Hg$_2$AsI$_2$ [P$\bar{1}$], under 6 GPa | rVV10 (remark: without LO-TO splitting) | highest zone-center phonon 243 cm-1
PtY$_2$Ge [Amm2] | DFT (PBEsol) (remark: without LO-TO splitting) | highest zone-center phonon 199 cm-1
cubic BZO [Pm$\bar{3}$m], +1.5% [110]/[001] shear strain | r²SCAN+D3(BJ)-ATM (remark: without LO-TO splitting) | highest zone-center phonon 508 cm-1 [experiment: unstrained BaZrO3 (cubic perovskite, Pm-3m): highest zone-centre phonon = 516 cm⁻¹ (single crystal, infrared reflectivity with Kramers-Kronig analysis)]
ordered In$_{0.5}$Al$_{0.5}$P [P3m1] | DFT (PBEsol) (remark: without LO-TO splitting) | highest zone-center phonon 410 cm-1
WLuO$_4$ [P2/c], +2.4% biaxial strain in (010), no Poisson relaxation | DFT (PBEsol) (remark: without LO-TO splitting) | highest zone-center phonon 783 cm-1
Si$_5$CGe$_4$ [I$\bar{4}$m2], under 12 GPa | DFT-LDA (remark: without LO-TO splitting) | highest zone-center phonon 599 cm-1
tetragonal Cs2PoBrCl5 [I4mm], (100) biaxial strain, ε∥ = +3%, ε⊥ = 0 | r2SCAN meta-GGA (remark: without LO-TO splitting) | highest zone-center phonon 272 cm-1
HfSeTe [P3m1], +2% biaxial strain in the (0001) plane | optB88-vdW (remark: without LO-TO splitting) | highest zone-center phonon 180 cm-1
Zn$_2$HgCd$_3$Te$_6$ [Cm], biaxial ε$_∥$ = +1%, (100) plane | PET-MAD-S 1.6 (machine-learned potential) (remark: without LO-TO splitting) | highest zone-center phonon 174 cm-1
gold monoiodide (AuI) [P$\bar{3}$m1] | vdW-DF3-opt1 (remark: without LO-TO splitting) | highest zone-center phonon 120 cm-1
AgPdSc [Cmcm], +1.5% [010]/[100] shear strain | DFT (PBEsol) (remark: without LO-TO splitting) | highest zone-center phonon 248 cm-1
germanium(IV) selenide (GeSe$_2$) [P6$_3$mc], -4.5% biaxial strain in (0001), no Poisson relaxation | rVV10 (remark: doubtful: it relaxed to a cell whose proportions differ from the given one's by over 8%; without LO-TO splitting) | highest zone-center phonon 262 cm-1